{"formula": "TiCrNiAl", "sg": "F-43m", "case": "+2.4% uniaxial strain along [001], other dimensions held", "xc": "WC", "magnetic moment per atom [μB/atom]": 0.5}
{"formula": "LaMgNi2Ga2", "sg": "P-3m1", "case": "at 9 GPa", "xc": "PBEsol", "remark": "without LO-TO splitting", "highest Γ-point phonon frequency [1/cm]": 338}
{"formula": "ordered Cs0.5K0.5LiTe", "sg": "P4mm", "xc": "MACE-MPA-0 (machine-learned potential)", "compression modulus [GPa]": 15}
{"formula": "Cu2GaBS4", "sg": "I-4", "xc": "PBEsol", "elastic stiffness coefficient c13 [GPa]": 84.51, "elastic stiffness coefficient c33 [GPa]": 149.8, "elastic stiffness coefficient c44 [GPa]": 63.79, "VRH Poisson's ratio": 0.298, "longitudinal wave velocity of the polycrystalline aggregate [km s⁻¹]": 6.239, "shear sound speed (polycrystalline) [km s⁻¹]": 3.346}
{"formula": "Mg5Se2Te3", "sg": "I-4m2", "case": "+1.6% uniaxial strain along [001]", "xc": "r2SCAN", "lowest zone-centre optic mode frequency (negative when imaginary) [1/cm]": 41.96, "average ε∞": 4.734, "mean long-wavelength refractive index": 2.176, "extraordinary minus ordinary refractive index": 0.008}
{"formula": "Zn2AgB", "sg": "R3m", "xc": "HISS", "remark": "doubtful: the k-mesh, or the interpolation on it, may be too coarse", "DOS near EF (about ±0.2 eV) [states/eV per atom]": 0.267, "mean magnitude of the group velocity on the Fermi surface [10⁵ m/s]": 8.617}
{"formula": "RuRh2Pt", "sg": "I-4m2", "case": "+1.5% uniaxial strain along [001], other dimensions held", "xc": "PET-OMat-S (machine-learned potential)", "remark": "without LO-TO splitting", "highest Γ-point phonon frequency [1/cm]": 192}
{"formula": "AlB2-type YB2", "xc": "r2SCAN+D3(BJ)-ATM", "ΔHf [eV per atom]": -0.7}
{"formula": "ordered Si0.5Sn0.5", "sg": "P63mc", "xc": "LDA", "remark": "without LO-TO splitting", "highest Γ-point phonon frequency [1/cm]": 360}
{"formula": "B11 TiAu", "experiment": "TiAu (Pm-3m): volume 17.23 Å³/atom (diffraction)", "xc": "r2SCAN", "volume per atom [A^3/atom]": 17}
{"formula": "Hf3S5Se", "sg": "Cm", "xc": "r2SCAN+D3(BJ)", "remark": "without LO-TO splitting", "highest Γ-point phonon frequency [1/cm]": 333}
{"formula": "CaPtAu2", "sg": "P4/mmm", "xc": "PBEsol", "ΘD (elastic) [K]": 226.6}
{"formula": "α-Bi2O3", "xc": "PBEsol", "remark": "without LO-TO splitting", "highest Γ-point phonon frequency [1/cm]": 518}
{"formula": "V7Rh", "sg": "Im-3m", "xc": "PBEsol", "compression modulus [GPa]": 218}
{"formula": "8H-ZnS", "sg": "P63mc", "case": "-3.6% biaxial strain in the (10-10) plane, other dimensions held", "xc": "HISS", "lowest zone-centre optic mode frequency (negative when imaginary) [1/cm]": 32.64}
{"formula": "Cs3AuO", "sg": "Pm-3m", "xc": "TASK", "hole effective mass mh* harmonically averaged over directions [mₑ]": 1.093}
{"formula": "GaAlO3", "sg": "R3c", "xc": "PBEsol", "volume per atom [A^3/atom]": 9}
{"formula": "Nb2MoNi", "sg": "P4/mmm", "xc": "MACE-MPA-0 (machine-learned potential)", "ΔHf [eV per atom]": -0.1}
{"formula": "KCdIrH6", "sg": "F-43m", "xc": "LDA (VWN)", "remark": "doubtful", "hole effective mass mh* harmonically averaged over directions [mₑ]": 3.687}
{"formula": "AuZn2Ge", "sg": "P63/mmc", "xc": "HSE06", "volume per atom [A^3/atom]": 18}
{"formula": "Ba2Ag2IBr5", "sg": "Cm", "xc": "r2SCAN", "ΔHf [eV per atom]": -1.7}
{"formula": "ordered In0.25Al0.75N", "sg": "Pm", "case": "+2% biaxial strain in the (010) plane", "xc": "PET-OMAD-S (machine-learned potential)", "volume per atom [A^3/atom]": 12}
{"formula": "Na2MnSnS4", "sg": "I-4", "case": "+3% biaxial strain in the (001) plane", "experiment": "unstrained NaSn0.5Mn0.5S2 (alloy, trigonal, R-3m): band gap 0.7 eV", "xc": "PBE0", "calculated bandgap [eV]": 3.6}
{"formula": "Ba2LaRuO6", "sg": "R-3", "case": "+2% uniaxial strain along [11-20]", "xc": "PBEsol", "remark": "not the ground state", "lowest zone-centre optic mode frequency (negative when imaginary) [1/cm]": 45.91}
{"formula": "Al2CO", "sg": "R-3m", "case": "at 12 GPa", "xc": "LDA (VWN)", "calculated bandgap [eV]": 0.9}
{"formula": "CaIrSn", "sg": "P4/nmm", "xc": "optB86b-vdW", "calculated bandgap [eV]": 0.0}
{"formula": "Ba2SrY", "sg": "Cmmm", "xc": "PBEsol", "VRH Poisson's ratio": 0.244, "longitudinal wave velocity of the polycrystalline aggregate [km s⁻¹]": 2.581, "shear sound speed (polycrystalline) [km s⁻¹]": 1.502, "ΘD (elastic) [K]": 138.3}
{"formula": "AgPN2", "sg": "I-42d", "xc": "PBEsol", "electron effective mass [mₑ]": 0.45}
{"formula": "PtCu2Al", "sg": "P4/mmm", "case": "on the lattice of NiCu2Al", "xc": "r2SCAN", "DOS near EF (about ±0.2 eV) [states/eV per atom]": 0.352, "mean magnitude of the group velocity on the Fermi surface [10⁵ m/s]": 6.928}
{"formula": "Li5PS", "sg": "P4/mmm", "xc": "HSE06", "calculated smallest direct gap [eV]": 2.869}
{"formula": "Au3VS3Se", "sg": "R3m", "xc": "LDA+U", "lowest zone-centre optic mode frequency (negative when imaginary) [1/cm]": 30.88}
{"formula": "Sc2Se3", "sg": "Immm", "xc": "LAK", "volume per atom [A^3/atom]": 25}